formula & symmetry & system & theory & remark & result & measured \\
\hline
Sr2IrVO6 & I4/m & - & DFT-PBE & - & volume 12.1 Å³ per atom & - \\
TlBiO$_3$ & Pm$\bar{3}$m, no. 221 & - & DFT (r2SCAN) & - & bulk modulus 119 GPa & - \\
Sr2HfSnO6 & Fm-3m & - & PET-OMat-S (machine-learned potential) & - & volume 14.0 Å³ per atom & - \\
cubic BP & - & +0.75% (001) biaxial strain & r2SCAN+D3(BJ)-ATM & without LO-TO splitting & top optical phonon 817 cm⁻¹ & unstrained BP (zinc blende, F-43m): highest zone-centre phonon = 794 cm⁻¹ (300 K, Raman scattering) \\